{"formula": "Mg2CdO3", "sg": "#164", "xc": "first-order quasi-harmonic phonons in HSE06 (with r²SCAN's k-mesh correction)", "volume at 300 K with vibrations by HSE06 [Å³ per atom]": 10.70, "share of the positive part of the expansion at 300 K that modes with a negative Grüneisen parameter cancel, by HSE06 [%]": 0.00}
{"formula": "Ti3MnCo4", "sg": "R-3m", "case": "(01-18) surface", "xc": "r2SCAN meta-GGA", "work function [eV]": 4.44}
{"formula": "cubic Y2O3", "sg": "#206", "measured": "highest zone-centre phonon = 592 cm⁻¹ (powder, Raman)", "xc": "r²SCANh", "remark": "without LO-TO splitting", "top optical phonon [cm-1]": 599}
{"formula": "MgFeTi4O10", "sg": "#38", "xc": "r2SCAN meta-GGA", "energy of formation [eV/atom]": -3.06}